Calculated properties

Crystal  Space group  Case  Theory  Cell volume per atom [Å³ per atom]  expt.
LiRuF6  R-3  -  r2SCAN+rVV10  12  -
tetragonal KNpO4  #129  -  DFT (r2SCAN)  16  -
orthorhombic As2La2MnS  #63  -  DFT (r2SCAN)  26  -
ScCoSn  I4/mmm  -  DFT (r2SCAN)  19  -
trigonal AlNaNi2O6  #149  -  r2SCAN+rVV10  11  -
triclinic CrO3Ti  #2  -  r2SCAN+rVV10  10  -
cubic As3Ti2Zr2  #199  -  DFT (r2SCAN)  18  -
rhombohedral CuOSeY  #166  -  r2SCAN+rVV10  17  -
orthorhombic Cl4FeLi  #31  -  DFT-PBE  31  -
Fe3Cr2F15  C2/c  -  r2SCAN+U  12  -
monoclinic AgI6LiPd  #5  -  r2SCAN+rVV10  32  -
orthorhombic CoFO3P  #36  -  r2SCAN+U+rVV10  11  -
triclinic Al2Ga2Na2O7  #1  without spin polarization  r2SCAN+U  11  -
cubic CGd3In  #221  -  DFT (r2SCAN)  25  -
monoclinic C3Ce2N6  #12  -  r2SCAN+rVV10  14  -
cubic IrSi2  #225  -  DFT (r2SCAN)  15  -
CuTiS2  Pnma  no spin  DFT (r2SCAN)  16  -
orthorhombic CsF4Mn  #55  -  r2SCAN+U+rVV10  16  CsF4Mn (P4/nmm): volume 16.66 Å³/atom (diffraction)
trigonal NaNb2Se4  #156  -  r2SCAN+rVV10  22  -
orthorhombic CeHgRbSe3  #63  -  r2SCAN+rVV10  31  -
half-Heusler NbRuSb  -  -  DFT (r2SCAN)  20  -
LiMnH2F6  P-1  -  r2SCAN+rVV10  9  -
orthorhombic CF3NS  #36  -  r2SCAN+D4  16  -
KCu5S4  Amm2  no spin  DFT (r2SCAN)  18  -